First-principles data

1. Sr₂Sc₂O₅ (#123): DFT (PBEsol) (remark: doubtful) hole effective mass (harmonic mean over directions) 1.126 m_0
2. CsTaN₂O₈ (#12): SevenNet-l3i5+D3(BJ) (machine-learned potential) bulk modulus B 50 GPa
3. Hg3MgS4 (Amm2): DFT (PBEsol) formation energy from the elements -0.48 eV per atom
4. C₄H₁₀Te (#1): MS-PBEl theoretical direct gap E_g,dir 3.063 eV
5. CuZn2P2O8 (P-1), -3.6% biaxial strain in the (100) plane, other dimensions held: HSE06 hybrid DFT theoretical energy gap 3.92 eV
6. TaCoIr (#47): r2SCAN meta-GGA mean atomic volume 14.0 Å^3/atom
7. bcc SF6 (Im-3m), at 6 GPa: DFT-LDA (remark: doubtful: the pseudopotential, basis or grid may have caused an error) mean atomic volume 10.7 Å^3/atom [observed: SF6 (C2/m) at ambient pressure: volume 12.64 Å³/atom (diffraction)]
8. Nb₅MoCu₄ (#123): DFT (PBEsol) near-Fermi-level density of states (DOS, window half-width ≈ 0.2 eV) 0.767 states/eV per atom
9. Ba₆Pt₅O₁₅ (#155): PET-OMat-S (machine-learned potential) (remark: without LO-TO splitting) ω_max(Γ) 579 cm⁻¹
10. MgGa₂O₄ (#160): optB88-vdW theoretical direct gap E_g,dir 2.207 eV
11. Ti₅Mo (#38): r2SCAN meta-GGA near-Fermi-level density of states (DOS, window half-width ≈ 0.2 eV) 1.368 states/eV per atom
12. Co2AlInO8 (P-1), spins alternating (010) planes: DFT (PBEsol) near-Fermi-level density of states (DOS, window half-width ≈ 0.4 eV) 0.688 states/eV per atom, electron spin polarization in an energy window around E_F 3.58 %, maximum atom-resolved spin moment 0.962 Bohr magnetons, relative energy (reference: run with ferromagnetic initial moments) 89.06 meV per Co atom
13. 1T-HfTe2 (P-3m1), -2.4% biaxial strain in the (0001) plane: DFT-LDA mean atomic volume 26.4 Å^3/atom
14. SrCu₂GeSb₂ (#164), lattice parameters set to SrCu₂SnSb₂ values: DFT (PBEsol) bulk modulus B 42 GPa
15. Y4Ir7Pb6 (Im-3m), +0.5% uniaxial strain along [001]: DFT (PBEsol) mean atomic volume 20.2 Å^3/atom
16. La₂Ni₁₇ (#166): PBEsol+DMFT long-time d-shell moment in the paramagnet (maximum over sites) 0.307 Bohr magnetons, instantaneous d-shell moment (maximum over sites) 1.030 Bohr magnetons, mass enhancement m*/m 2.050
17. UIrPb2 (Immm): PET-OMat-S (machine-learned potential) formation energy from the elements 0.12 eV per atom
18. C₁₆H₁₅ (#2), under 0.5 GPa pressure: non-SCC DFTB+LJ (tight binding) theoretical energy gap 0.63 eV
19. Ba₂Cu₂Cd₂O₅ (#12): GAM m_e* 0.46 m_0
20. γ-MgH₂ (#60): vdW-DF-C09 m_e* 0.51 m_0
21. LuCuBi₂ (#129), lattice parameters set to LuCuSb₂ values: r2SCAN meta-GGA near-Fermi-level density of states (DOS, window half-width ≈ 0.2 eV) 0.248 states/eV per atom
22. Y₃InTe₆ (#160): r2SCAN+D3(BJ) mass per unit volume 5.628 g/cm3, mean NN distance 2.996 angstrom, a-axis lattice constant 4.332 angstrom, lattice parameter c 62.48 angstrom, average nearest-neighbor distance at the 6-coordinate Y site 3.087 angstrom
23. Mn₄RuGe (#65): HSE06 hybrid DFT magnetic moment 2.92 μ_B/atom
24. MoIrSi (#62): mBEEF (remark: doubtful: it includes the strain energy of another functional's geometry) formation energy from the elements -0.50 eV per atom